DFT results

- ZnMg3Te4 in P-43m, no. 215: evGW0 from r²SCAN smallest direct gap from eigenvalue self-consistent GW0 3.59 eV
- GaBi3S6 in Cmc21, no. 36: strained cells' stresses (r²SCAN) longitudinal modulus CL as entered in AMSET 73 GPa
- cesium nitrate in Pmmn, no. 59: r²SCAN's bands fitted to HSE06's (with spin-orbit coupling) energy gap Eg of the band structure used, at the HSE06+SOC level 5.21 eV
- Sc2SeS2 in Fddd, no. 70: DFT-HSE06 theoretical energy gap 1.60 eV
- Zn7Ta6 in R-3m, no. 166, (01-12) slab: DFT-r2SCAN surface energy 2.39 J/m^2
- trimolybdenum silicide in P42/nbc, no. 133: DFT-r2SCAN net magnetic moment μ 0.00 μ_B/atom
- CaOsSi2 in P21/m: the Boltzmann equation for a metal (on r²SCAN's electron-phonon coupling, with PBEsol's spin-orbit correction) r2SCAN electron mean free path at 300 K, including any spin-orbit correction 6.1 nm, resistivity due to phonon scattering at 300 K, calculated with the r2SCAN functional and any correction for spin-orbit interaction 35.31 micro-ohm cm, 300 K resistivity of 8-nm-wide square nanowires from r2SCAN, corrected for spin-orbit interaction where applicable 42.3 micro-ohm cm, Drude transport lifetime τtr at T = 300 K 9.8 fs, ratio of worst-direction to best-direction resistivity in r2SCAN, after any SOC correction 2.03, phonon-limited resistivity at 300 K along the most conductive direction (r2SCAN, with any spin-orbit correction) 29.07 micro-ohm cm
- GaScSr2O5 in Ima2, no. 46: DFT-r2SCAN static dielectric constant κ 15.7
- bixbyite scandia: r²SCAN0 (remark: without LO-TO splitting) ω_max(Γ) 691 1/cm [lab value: highest zone-centre phonon = 669 cm⁻¹ (powder, Raman)]
- MgV4O10 in P-1: Boltzmann equation in r²SCAN+U (remark: without scattering by spins) r2SCAN+U anisotropy ratio (max/min) of the lattice thermal conductivity at 300 K 1.52, smallest principal value of the r2SCAN+U lattice thermal conductivity tensor at 300 K 6.98 W/m-K, average lattice thermal conductivity at 300 K from the Boltzmann transport equation with r2SCAN+U 9.01 W/m-K
- W2BaO6 in C2/m, no. 12: Boltzmann equation in r²SCAN r2SCAN BTE coherent share of κ_lat at 300 K 3.18 %, r2SCAN anisotropy ratio (max/min) of the lattice thermal conductivity κL at 300 K 2.36, κ_lat along the lowest-conductivity axis (T = 300 K, r²SCAN) 2.81 W/m-K, mean relative phonon linewidth at 300 K (r2SCAN) 1.8 %, BTE-calculated mean phonon thermal conductivity κph at 300 K using the r²SCAN functional 5.11 W/m-K
- Nb2Hg2O7 in Fd-3m, no. 227: an optimally tuned hybrid (PBE-based, with a spin-orbit correction) offset of the lowest direct gap above the band gap, calculated with the optimally tuned hybrid 0.58 eV
- Zn2Si2AsP3 in C2, no. 5: strained cells' stresses (r²SCAN) longitudinal modulus CL as entered in AMSET 165 GPa
- perovskite strontium germanate: PBE0 theoretical energy gap 2.80 eV [lab value: band gap = 2.7 eV (cubic perovskite)]
- SnPdSe2 in R-3m, no. 166: r²SCAN+rVV10 shear modulus G 33 GPa, modulus of elasticity in tension 87 GPa
- Ti4N in Cmmm, no. 65: DFT-r2SCAN atomic volume 14.6 Å^3/atom
- ScNbB3 in Cmcm: DFT-r2SCAN London magnetic penetration depth of the defect-free crystal (r2SCAN plus any SOC correction) 49 nm, ξ0 (clean limit, r2SCAN + any SOC correction) 5159 nm, twice the first moment of the Eliashberg function α²F(ω) 989 meV², Allen-Dynes logarithmic average frequency ωln (r2SCAN, any SOC correction included) 45.5 meV
- TiHf2O6 in Pbcn, no. 60, element: O: HSE06, with a core hole and no reference site-averaged oxygen 1s XPS binding energy by the HSE06 core-hole method 526.26 eV
- magnesium silicide in Fm-3m, no. 225: DFT-HSE06 theoretical min. direct gap 2.57 eV [lab value: smallest direct gap = 2.17 eV (roughly, at 77 K, by reflectivity)]
- In3Tm2 in P4/m, no. 83, (121) slab: DFT-r2SCAN vacuum work function 3.87 eV
- Sc3As2S in Immm, no. 71: DFT-PBEsol bulk modulus B 97 GPa
- Nb3InO9 in P21/c, no. 14, (130) slab: r²SCAN+rVV10 surface energy 1.16 J/m^2
- Ga11ZnCo4 in P2/m, no. 10: DFT-HSE06 (remark: without scattering by electrons; metallic, and in good metals electrons carry most of the heat; the lattice part leaves out scattering by electrons, so may be too high) lattice thermal conductivity along the a axis at 300 K from the Boltzmann transport equation with HSE06 3.14 W/m-K, lattice thermal conductivity along the b axis at 300 K from the Boltzmann transport equation with HSE06 2.27 W/m-K, HSE06 lattice thermal conductivity κ_lat in the c direction at 300 K from the phonon Boltzmann equation 3.05 W/m-K, κL,avg (300 K, isotopically pure, BTE, HSE06) 2.83 W/m-K, highest principal lattice thermal conductivity at 300 K from the Peierls–Boltzmann equation with the HSE06 hybrid functional 3.15 W/m-K
- CuZr4O2 in Cmcm, no. 63: DFT-r2SCAN hyperbolic bandwidth 0.00 eV, chroma in the L*a*b* color space 3, CIELAB L* 78.9, colour coordinate a* -1, colour coordinate b* 3, minimum ħω_p over polarizations 2.74 eV